Q: What does PBE0 give for orthorhombic lanthanum rhodium oxide?
A: The mean atomic volume is 12.4 A^3/atom.
When it is measured, the volume is 12.43 Å³/atom (294 K, diffraction).